DFT results

1. alpha-germanium telluride (R3m), uniaxially strained by +1% along [1-100]: DFT (LDA) atomic volume 26.1 A^3/atom [experiment: unstrained GeTe (Fm-3m): volume = 26.81 Å³/atom (diffraction)]
2. orthorhombic SnPbSi (Imm2), fixed SnGeSi cell: DFT (PBEsol) frequency of the lowest Γ-point optical mode (negative values denote imaginary frequencies) -72.66 1/cm
3. tetragonal strontium carbide (I4/mmm): DFT (PBEsol) (remark: without LO-TO splitting) highest Γ-point phonon frequency 1861 1/cm [experiment: highest zone-centre phonon = 1847 cm⁻¹ (powder, Raman)]
4. orthorhombic ZrNi5 (Cmmm): HISS calculated bandgap 0.00 eV [experiment: ZrNi5 (AuBe5 type, F-43m): band gap = 0 eV (a metal, no gap)]
5. AlNbO4 (F-43m): PET-OMAD-S (machine-learned potential) modulus of rigidity (Hill average) 19.04 GPa, Hill-averaged Young's modulus 53.52 GPa, c11 110.0 GPa, c12 86.20 GPa, c44 26.08 GPa, ν_VRH 0.405
6. NbTi3 (I4/mmm): DFT (LDA) density of electronic states g(E) within roughly 0.2 eV on either side of the Fermi level 1.619 states/eV per atom, average electron speed at the Fermi level 2.360 10⁵ m/s
7. ScAgPdIn (F-43m): DFT (PBEsol) E_f -0.60 eV per atom
8. tetragonal Y2InCu3 (P4mm): PET-OMat-S (machine-learned potential) atomic volume 19.6 A^3/atom
9. orthorhombic Nd2PtCu (Amm2): HISS calculated bandgap 0.00 eV
10. InNbO4 (F-43m): DD-RSH-CAM calculated direct band gap 8.982 eV
11. rhombohedral YHBrI (R3m): HSE06+D3(BJ) bulk modulus B 33 GPa
12. monoclinic IrAgCu3 (Cm): hybrid DFT (HSE06) Debye temperature (elastic) 319.9 K
13. tetragonal AuCd4 (I4/mmm): hybrid DFT (HSE06) (remark: doubtful: this method may have relaxed the cell to another structure than the given one) atomic volume 20.9 A^3/atom
14. cubic ordered MgTe0.25S0.75 (P-43m): DFT (PBEsol) transverse acoustic velocity vT in polycrystalline form 2.433 km/s, Debye temperature (elastic) 279.1 K
15. rhombohedral ordered Mg0.2Zn0.8S0.4Se0.6 (R3m): DFT (r2SCAN) atomic volume 22.1 A^3/atom
16. In6BAs7 (R3m): DFT (PBEsol) E_f -0.01 eV per atom
17. rhombohedral InCu2Sb (R-3m): DFT (PBEsol) atomic volume 18.7 A^3/atom
18. Pd4AgGaP (P4/mmm): PET-OMat-S (machine-learned potential) modulus of rigidity (Hill average) 49.60 GPa, Hill-averaged Young's modulus 133.5 GPa, c11 193.1 GPa, c12 139.1 GPa, c13 102.1 GPa, c33 221.1 GPa
19. orthorhombic Au2B (Pnnm): DFT (PBEsol) E_f 0.49 eV per atom
20. orthorhombic Al3BSb3As (Amm2): SevenNet-0 (machine-learned potential) bulk modulus B 64 GPa
21. YZn2 (Imma): DFT (PBEsol) E_f -0.42 eV per atom [experiment: formation enthalpy = -143.8 kJ/mol (powder, 298 K, zinc vapour pressure by dew point)]
22. orthorhombic ordered Rb0.5K0.5NaSe0.5S0.5 (Imm2): r2SCAN+D4 one-third of the trace of the high-frequency dielectric tensor 3.410, directionally averaged long-wavelength refractive index 1.847
23. Mo2Si (I4/mcm): PBEsol+DMFT highest long-lived on-site d-electron moment in the paramagnetic (PM) phase 0.106 μ_B, largest instantaneous d-shell magnetic moment 1.764 μ_B, quasiparticle mass enhancement 1/Z 1.121
24. hexagonal CsNbS2 (P-6m2): PBEsol+DMFT highest long-lived on-site d-electron moment in the paramagnetic (PM) phase 0.046 μ_B, largest instantaneous d-shell magnetic moment 1.670 μ_B
25. monoclinic V4C2As3P (Pm): BEEF-vdW density of electronic states g(E) within roughly 0.4 eV on either side of the Fermi level 0.619 states/eV per atom
26. HfW2N3 (R32): OFR2 density of electronic states g(E) within roughly 0.4 eV on either side of the Fermi level 0.357 states/eV per atom
27. Ta3Pd2 (I4/mmm), -2% biaxial strain in the (001) plane: r2SCAN+SOC density of electronic states g(E) within roughly 0.2 eV on either side of the Fermi level 0.634 states/eV per atom, average of the two in-plane principal stresses (tension taken as positive) -4.964 GPa
28. rhombohedral BaTiO3 (R3m): DFT (r2SCAN) (remark: without LO-TO splitting) highest Γ-point phonon frequency 525 1/cm [experiment: highest zone-centre phonon = 522 cm⁻¹ (single crystal, Raman scattering)]
29. hexagonal HfZrCS (P-6m2): DFT (r2SCAN) length of lattice vector a 3.403 Å, unit-cell edge length c 12.11 Å, ρ 8.577 g/cm3, average nearest-neighbour interatomic distance 2.393 Å
30. tetragonal Co2TiSi2 (I4/mmm): vdW-DF3-opt2 atomic volume 12.6 A^3/atom
31. Sr3Sc2Ag2O5Se2 (I4/mmm): DFT (PBEsol) (remark: doubtful) one-third of the trace of the high-frequency dielectric tensor 6.059, directionally averaged long-wavelength refractive index 2.462
32. rhombohedral ordered Mg0.25Cd0.75Se (R3m): hybrid DFT (HSE06) calculated direct band gap 1.820 eV